First-principles data

[r²SCAN] InLa₂Si₂ (#71): average volume per atom = 25.3 Å3/atom
[SevenNet-l3i5 (machine-learned potential)] AlO (I4/mmm): average volume per atom = 13.4 Å3/atom
[PBEsol] CaAu₄Sb₂ (#166): density of electronic states g(E) within roughly 0.2 eV on either side of the Fermi level = 0.212 states/eV per atom, elastic constant C11 = 109.8 GPa, elastic constant C12 = 99.83 GPa, elastic constant C13 = 34.16 GPa, elastic constant C33 = 68.76 GPa, elastic constant C44 = -1.00 GPa
[AM05] Cs2Sb2STe2Se (P1): formation energy = -0.68 eV atom⁻¹
[PET-MAD-S 1.6 (machine-learned potential)] Al₇Ag (#65) (remark: without LO-TO splitting): highest Γ-point phonon frequency = 345 cm-1
[HSE06] Zn2SeTe (R3m) (remark: doubtful: it includes the strain energy of another functional's geometry): structural energy difference relative to the P3m1 form = -4.95 meV atom⁻¹
[PET-MAD-S 1.6 (machine-learned potential)] Al2Se3 (Cc), +1% biaxial strain in the (001) plane: average volume per atom = 25.8 Å3/atom [experiment: unstrained Al2Se3 (Cc): volume = 24.63 Å³/atom (diffraction)]
[PBEsol] Ru₂LaAlGe₂ (#99): average volume per atom = 19.1 Å3/atom
[SevenNet-0 (machine-learned potential)] Ti₂Hf₂C₃ (#139): frequency of the lowest Γ-point optical mode (negative values denote imaginary frequencies) = 144.8 cm-1
[HISS] Zr₃SiSe (#63): calculated E_g = 0.00 eV
[PBEsol] RuAg₃Yb₂Si₄ (#21): density of electronic states g(E) within roughly 0.4 eV on either side of the Fermi level = 2.402 states/eV per atom, modulus of rigidity (Hill average) = 51.83 GPa, Hill Young's modulus E_H = 134.5 GPa, maximum zone-centre vibrational frequency of the computational cell = 466.3 cm-1, formation energy referenced to the I4/mmm phases of YbRu₂Si₂ and YbAg₂Si₂ = 37.76 meV atom⁻¹, VRH Poisson's ratio = 0.298
[LDA] Li₂O (#136), +1% biaxial strain in the (001) plane: calculated E_g = 3.35 eV [experiment: unstrained Li2O (Fm-3m): band gap = 8.0 eV]
[PBEsol] PdHfSc₂ (#123): incompressibility = 96 GPa
[r²SCAN] In₃ScO₆ (#31): effective mass of electrons = 0.24 m_0
[TASK] NdKSe₂ (#166): net spin moment = 0.75 μB/atom
[SevenNet-l3i5 (machine-learned potential)] Ba2TiS2Te2 (I4/mmm) (remark: without LO-TO splitting): highest Γ-point phonon frequency = 221 cm-1
[r2SCAN+rVV10] CrSbF₆ (#148), +4.5% shear strain between [1-100] and [0001]: net spin moment = 0.38 μB/atom
[RS-DDH] Cd₂ZnSe₃ (#156): calculated E_g = 1.65 eV [experiment: Cd2ZnSe3 (alloy, P63mc): band gap = 1.99 eV (295 K, photoluminescence)]
[BEEF-vdW] WTaS₂Te₂ (#156): formation energy = -0.49 eV atom⁻¹
[EAM (force field)] Ni5Al3 (Cmmm), +2% biaxial strain in the (010) plane: frequency of the lowest Γ-point optical mode (negative values denote imaginary frequencies) = 103.7 cm-1
[HSE06] ordered LaNi₄Si₀.₅Ge₀.₅ (#71): calculated E_g = 0.00 eV
[LDA (VWN)] CrNb₃C₄ (#221), +2% biaxial strain in the (001) plane, other dimensions held: density of electronic states g(E) within roughly 0.2 eV on either side of the Fermi level = 0.403 states/eV per atom, spin polarization around the Fermi energy = 6.93 %, largest single-site spin moment (m_max) = 1.969 μB
[HSE06] RhMoTa₂ (#123): elastic constant C13 = 162.6 GPa, elastic constant C33 = 426.6 GPa, elastic constant C44 = 82.75 GPa, VRH Poisson's ratio = 0.342, isotropic aggregate V_P = 5.086 km/s, polycrystalline transverse sound velocity = 2.495 km/s
[r²SCAN] Ir₂BaP₂ (#139): mass density = 9.698 g/cc, average nearest-neighbor distance ⟨d_NN⟩ = 2.563 Å, lattice constant a = 3.958 Å, unit-cell edge length c = 12.76 Å, average distance from the P site to its 4 nearest neighbors = 2.357 Å [experiment: a = 3.946, c = 12.572 Å (ThCr2Si2-type tetragonal, ceramic, 300 K, powder XRD)]
[WC] VCo (Cmmm): density of electronic states g(E) within roughly 0.2 eV on either side of the Fermi level = 1.168 states/eV per atom, avg. Fermi velocity v_F = 2.236 10⁵ m/s, spin polarization around the Fermi energy = -2.70 %, largest single-site spin moment (m_max) = 0.161 μB
[TPSS] MnPd7 (Fm-3m), on the lattice of MnFe7: calculated E_g = 0.00 eV
[r2SCAN+rVV10] PdNiMnO₆ (#149): average volume per atom = 10.5 Å3/atom
[r2SCAN+D3(BJ)] ordered Ti₀.₅Zr₀.₅S₁.₅Se₀.₅ (#6): average volume per atom = 21.7 Å3/atom
[r²SCAN] CdSc4C2S (P-6m2), on the lattice of MgSc4C2S: calculated E_g = 0.00 eV
[MACE-MPA-0 (machine-learned potential)] ordered AlP₀.₈Sb₀.₂ (#8): formation energy = -0.51 eV atom⁻¹
[BEEF-vdW] Nb3CN2 (Ima2) (remark: doubtful: it includes the strain energy of another functional's geometry): formation energy = -0.83 eV atom⁻¹
[PBEsol] CaAgAl4Ge2 (R-3m): frequency of the lowest Γ-point optical mode (negative values denote imaginary frequencies) = 64.85 cm-1